Simulation summary

Bi3SbTe6 (space group Pm), sheet, 2 layers
functional: PBE+D3(BJ)
computed band gap: 0.50 eV

monoclinic ordered RuGe0.5Si0.5 (space group P21, no. 4)
functional: hybrid DFT (HSE06)
remark: doubtful: the step to a band edge, which was taken from another method's bands, may not hold here
computed band gap: 0.63 eV
measured: RuGe0.5Si0.5 (alloy, P213): band gap = 0.2 eV (electrical transport)

orthorhombic In2O2ClBr (space group Pmm2, no. 25), ultrathin sheet, 1 ML
functional: PBE+D3(BJ)
computed band gap: 2.38 eV

B6C3Se2S, ultrathin sheet
functional: PBE0@PBE
computed band gap: 2.44 eV

Si3N4, (0001) film, about 7 Å thick, with P for the outermost N
functional: DFT-PBE
computed band gap: 1.45 eV

elemental rhodium, (001)-oriented film, ca. 12 Å thick, outermost rhodium exchanged for cobalt
functional: DFT-PBE
computed band gap: 0.00 eV

CdZnSeTe (space group R3m)
functional: WC
computed band gap: 0.56 eV

ZrTiSi4 (space group Pmmn), (010) surface, 3.6 Å film
functional: DFT (LDA)
computed band gap: 0.00 eV